First-principles data

formula; space group; case; theory; volume [Å^3/atom]; measured
Mo10Si6C; P-31m; -; GGA-PBEsol; 13.5; -
trigonal Ba2Li6In; P-3m1; +1.5% uniaxial strain parallel to [0001]; r²SCAN; 29.5; -
monoclinic MnMoSe3Te; Pm; -; rev-vdW-DF2; 21.2; -
CuAu-I-type PtMn; -; biaxially strained by +1% in the (100) plane; GGA-PBEsol; 14.1; unstrained PtMn (P4/mmm): volume = 14.66 Å³/atom (diffraction)
monoclinic Ba2IrO4; P2/m; -; r²SCAN; 19.3; -
tetragonal CsKOsO4; I-4; -; vdW-DF3-opt1; 24.3; -
hexagonal Ti4InSiC2; P-6m2; -; DFT-LDA; 13.3; -
trigonal Na2LiFeH6; P-3m1; parallel spins; vdW-DF-cx; 10.9; -
monoclinic Hf2PtGe; P2_1/m; -; SevenNet-0 (machine-learned potential); 18.9; -
Sc2HfTiRu2Co2; P4mm; -; r²SCAN; 15.6; -
tetragonal Hf2Co2Ag; P4/mbm; -; GGA-PBEsol; 15.5; -
tetragonal Ti7Bi; I4/mmm; biaxially strained by +1.5% in the (110) plane; MACE-MPA-0 (machine-learned potential); 18.3; -